Simulation summary

Formula  Symmetry  Case  Functional  Remark  Result  measured
Bi2PtZnO8  #10  -  PET-OMat-S (machine-learned potential)  -  atomic volume 13.0 A^3/atom  -
GaNiPtRh  #216  under biaxial strain of +2.25% in the (110) plane  PET-OMat-S (machine-learned potential)  -  strain energy 11.95 meV/atom; avg. in-plane stress (+ = tension) 5.871 GPa  -
Pd2Ba2SeS3  #46  -  MACE-MPA-0+D3(BJ) (machine-learned potential)  -  G_VRH 17.34 GPa; E_Hill 46.19 GPa; Γ-point frequency of the computational cell's topmost phonon branch 319.2 cm⁻¹; relative energy vs. Pm ordering 1.882 meV/atom; polycrystalline Poisson's ratio ν (Hill average) 0.332; vL (polycrystal) 3.567 km/s  -
Al2In2STe3  #156  -  LDA  doubtful: it includes the strain energy of another functional's geometry  ΔHf -0.36 eV atom⁻¹  -
L12 AlFe3  #221  -  r²SCAN  -  bulk elastic modulus 171 GPa  AlFe3 (Fm-3m): bulk modulus 136 GPa (298 K, isothermal)
HfFe5B2  Immm  -  PBEsol  -  mean density of states in a window of roughly ±0.2 eV centred on EF 0.660 states/eV per atom; near-EF spin polarization -25.36 %; maximum site-projected spin moment 1.874 μB  -
Ga4InAlCu2La2  #25  -  r²SCAN  -  first-shell Ga bond distance (max.) 3.045 Å  -
lithium niobate-type ZnGeO3  -  1.5 GPa  HSE06  -  electron band mass 0.27 m_0  -
CsCl-type YSb  -  -  PBEsol  -  atomic volume 26.3 A^3/atom  YSb (Fm-3m): volume 29.28 Å³/atom (diffraction)
C4O6  P21/c  -  r2SCAN+D3(BJ)  -  median energy of optical excitations 10.67 eV  -
Zn3CdS2Se2  #35  at the lattice parameters of PbZn3S2Se2  HLE17  -  directionally averaged hole effective mass (harmonic mean) 0.502 m_0  -
ReSTe  #216  uniaxially strained by +3% along [110]  HSE06  -  computed band gap 0.32 eV  -
NiPd4  #166  ferromagnetic (11-20) sheets with alternating magnetization  r²SCAN  -  density 11.23 g/cc; nearest-neighbor distance averaged over all atoms 2.635 Å  -
PdPt2Ni2Ru  #123  under biaxial strain of -2% in the (001) plane  PBEsol+SOC  -  mean density of states in a window of roughly ±0.2 eV centred on EF 1.477 states/eV per atom; maximum site-projected spin moment 0.503 μB; magnitude of the largest atomic orbital magnetic moment 0.058 μB  -
Lu4AgLi3Te8  #164  -  PET-OMat-S (machine-learned potential)  -  ΔHf -1.16 eV atom⁻¹  -
GeZnSi2O6  P3m1  -  MACE-MPA-0 (machine-learned potential)  -  ΔHf -1.69 eV atom⁻¹  -
Ga2Al4AsBi5  #156  -  PET-OMAD-S (machine-learned potential)  -  c44 19.23 GPa; polycrystalline Poisson's ratio ν (Hill average) 0.292; vL (polycrystal) 3.387 km/s; shear sound speed (polycrystalline) 1.835 km/s; elastic-constant Debye temperature TD 195.7 K  -
Co8Ir3Fe3  #65  uniaxially strained by -3% along [010]  MACE-MPA-0 (machine-learned potential)  -  atomic volume 12.0 A^3/atom  -
NbMnGaC  P-6m2  -  PET-OMat-S (machine-learned potential)  -  c44 114.6 GPa; polycrystalline Poisson's ratio ν (Hill average) 0.236; vL (polycrystal) 6.114 km/s; shear sound speed (polycrystalline) 3.595 km/s; elastic-constant Debye temperature TD 505.0 K  -
RhHfLiGe  #216  -  HSE06  -  computed smallest valence-to-conduction band gap at the same k-point 2.512 eV; directionally averaged hole effective mass (harmonic mean) 0.512 m_0; G_VRH 77.82 GPa; E_Hill 200.3 GPa; c11 217.3 GPa; c12 126.5 GPa  -
V2N  #141  -  HISS  -  mean density of states in a window of roughly ±0.2 eV centred on EF 0.615 states/eV per atom  -
In3Y4Fe2  P2/m  -  r²SCAN  -  vL (polycrystal) 4.093 km/s; shear sound speed (polycrystalline) 2.273 km/s; elastic-constant Debye temperature TD 262.3 K  -
In6AsP5  #157  +1.5% [11-20]/[1-100] shear strain  GFN1-xTB (tight binding)  -  strain energy 0.415 meV/atom; shear stress component 0.348 GPa  -
WVTiTaS8  #10  -  rev-vdW-DF2  -  mean density of states in a window of roughly ±0.4 eV centred on EF 0.541 states/eV per atom; near-EF spin polarization 11.68 %; maximum site-projected spin moment 0.936 μB  -
Au3Cu  Pm-3m  -2% biaxial strain in the (111) plane  PBEsol  doubtful  mean density of states in a window of roughly ±0.2 eV centred on EF 0.292 states/eV per atom; mean carrier speed at the Fermi energy 8.754 10⁵ m/s; strain energy 7.861 meV/atom  -
Cu2SiSe3  #9  -  r²SCAN  -  atomic volume 20.7 A^3/atom  -
MoMg2O5  #63  10 GPa  TASK  -  computed smallest valence-to-conduction band gap at the same k-point 2.617 eV  -
CoPtFeMn  #44  uniaxially strained by -1.2% along [100]  HSE12s  doubtful: it relaxed to a cell whose proportions differ from the given one's by over 8%  mean density of states in a window of roughly ±0.4 eV centred on EF 0.322 states/eV per atom; maximum site-projected spin moment 4.460 μB; strain energy 3.112 meV/atom; uniaxial tensile stress (negative in compression) -2.525 GPa  -
Hf2Ir2Co2InSn  P-4m2  -  PET-OMat-S (machine-learned potential)  -  ΔHf -0.46 eV atom⁻¹  -
SnHf3Si  #65  -  PET-OMat-S (machine-learned potential)  -  G_VRH 72.59 GPa; E_Hill 181.8 GPa; polycrystalline Poisson's ratio ν (Hill average) 0.252; vL (polycrystal) 4.423 km/s; shear sound speed (polycrystalline) 2.546 km/s; elastic-constant Debye temperature TD 308.9 K  -
Zn2Pb3S2Te3  #44  -  PET-MAD-S 1.6 (machine-learned potential)  -  ΔHf -0.42 eV atom⁻¹  -
IrCr5  #123  -  r²SCAN  doubtful  net magnetization 0.51 μB per atom  -